DFT results

perovskite barium zirconium trisulfide was studied in HSE06@PBE, where its calculated bandgap energy equals 2.03 eV. Experimentally, BaZrS3 (Pnma) has a band gap of 1.83 eV (distorted perovskite, powder, diffuse reflectance and transmittance).
ScIn3O6 [R3, no. 146] was studied in DFT-PBEsol, where its calculated bandgap energy equals 2.11 eV.
A (11-20)-oriented surface of Tl3AsSe3 (thallium arsenic selenide) [R3m, no. 160] (4.9-Å-thick slab) was studied in HSE06@PBE, where its calculated bandgap energy equals 2.39 eV. Experimentally, bulk Tl3AsSe3 (R3m) has a band gap of 1.3 eV.
A (001)-oriented surface of ordered Sc0.5Al0.5N [I41/amd, no. 141] (6.3-Å-thick slab) was studied in DFT-PBEsol, where its calculated bandgap energy equals 1.43 eV.
Within PBE0@PBE, a (010)-oriented surface of Ta2O5 (ditantalum pentoxide) [Cmmm, no. 65] (19.5-Å-thick slab) is found to have a calculated bandgap energy of 3.45 eV. In experiments on Ta2O5 (phase not stated), the band gap is 4.0 eV (n-type).
A (0001)-oriented surface of hexagonal trirubidium antimonide (5.6-Å-thick slab) was studied in HSE06@PBE, where its calculated bandgap energy equals 0.77 eV. In experiments on Rb3Sb (cubic), the band gap is 1.0 eV (p-type photocathode).
Cu2CdSnTeS3 [Cm, no. 8] was studied in PBE+D3 (remark: doubtful: so small a gap may close between the k-points), where its calculated bandgap energy equals 0.02 eV.
Within DFT-PBE, the (110) surface of AlN [F-43m] (15.6 Å film) is found to have a calculated bandgap energy of 2.71 eV. Experiment gives bulk AlN (zinc blende, F-43m) a band gap of 5.34 eV (indirect).
Within r2SCAN+rVV10, Th2SeS5 [Pm] is found to have a calculated bandgap energy of 1.85 eV.
Within DFT-PBEsol, the (11-20) surface of AgCu [R-3m] (8.3 Å film) is found to have a calculated bandgap energy of 0.00 eV.
Within HSE06@PBE, B4N3P [R-3m, no. 166] is found to have a calculated bandgap energy of 3.65 eV.
A (100)-oriented surface of orthorhombic zinc germanium dinitride (13.6-Å-thick slab) was studied in HSE06@PBE, where its calculated bandgap energy equals 2.33 eV. As measured, bulk ZnGeN2 (Pna21) has a band gap of 3.2 eV.
A (110) film of Sn (about 12 Å thick, with Ge for the outermost Sn) was studied in DFT (LDA), where its calculated bandgap energy equals 0.00 eV.
SnSSe [P63mc, no. 186] was studied in PBE+D3(BJ), where its calculated bandgap energy equals 0.57 eV. In the lab, SnSSe (alloy, P-3m1) shows a band gap of 1.59 eV (nanostructure, diffuse reflectance).
Within PBE0@PBE, a (11-20)-oriented surface of ordered Cd0.5Zn0.5S [P3m1, no. 156] (5.9-Å-thick slab) is found to have a calculated bandgap energy of 4.08 eV.
Within PBE+D3(BJ), a (11-20)-oriented surface of Cd2ZnS3 [P3m1, no. 156] (8.1-Å-thick slab) is found to have a calculated bandgap energy of 1.86 eV.
Within DFT-HSE06, a (010)-oriented surface of In2AlPSb2 [Cm, no. 8] (4.4-Å-thick slab) is found to have a calculated bandgap energy of 2.12 eV.
Within DFT-PBEsol, a (010)-oriented surface of Ga2AlAs2Sb [Imm2, no. 44] (4.1-Å-thick slab) is found to have a calculated bandgap energy of 1.04 eV.
Within DFT-PBE, the (11-20) surface of CaMgTe2 [P3m1] (4.7 Å film) is found to have a calculated bandgap energy of 2.23 eV.
Within HSE06@PBE, a (010)-oriented surface of MgGeAs2 (magnesium germanium diarsenide) [Pna21, no. 33] (12.6-Å-thick slab) is found to have a calculated bandgap energy of 1.66 eV.
CsRbZrCl6 [F-43m] was studied in HSEsol, where its calculated bandgap energy equals 4.92 eV.
A (11-20)-oriented surface of Ga3As2Sb [P3m1, no. 156] (8.4-Å-thick slab) was studied in LAK, where its calculated bandgap energy equals 1.24 eV.
Ca3SSe2 [P-6m2, no. 187] was studied in HSE06@PBE, where its calculated bandgap energy equals 3.31 eV.
Within DFT-HSE06, HfTiGe2O8 [Immm, no. 71] is found to have a calculated bandgap energy of 3.02 eV.
Within DFT-PBE, a two-dimensional structure of HfSSe [P3m1, no. 156] (thickness 1 layer) is found to have a calculated bandgap energy of 0.80 eV.
A (110)-oriented surface of ordered Mg0.5Cd0.5Se [I-42d, no. 122] (6.4-Å-thick slab) was studied in PBE+D3(BJ), where its calculated bandgap energy equals 2.29 eV.
Within DFT-PBEsol, a (001)-oriented surface of WC (tungsten monocarbide) [Cmcm, no. 63] (8.9-Å-thick slab) is found to have a calculated bandgap energy of 0.00 eV. When bulk WC (P-6m2) is measured, the band gap is 0 eV (a metal, no gap).
Ga2AlSb3 [Cm, no. 8] was studied in HSE06@PBE, where its calculated bandgap energy equals 0.84 eV.
Ga3AlIn2N6 [P31m, no. 157] was studied in PBE+D3(BJ), where its calculated bandgap energy equals 1.22 eV.
A (001)-oriented surface of Co3Cu2 [Immm, no. 71] (6.3-Å-thick slab) was studied in vdW-DF-cx, where its calculated bandgap energy equals 0.00 eV.
Within DFT-PBE, a (10-10)-oriented surface of Hf3As2S3 [P-62m, no. 189] (6.2-Å-thick slab) (remark: doubtful: the gap is so narrow that the bands may be crossed or inverted) is found to have a calculated bandgap energy of 0.07 eV.
Within DFT (LDA), Ge4STeSe2 [Pm] is found to have a calculated bandgap energy of 0.43 eV.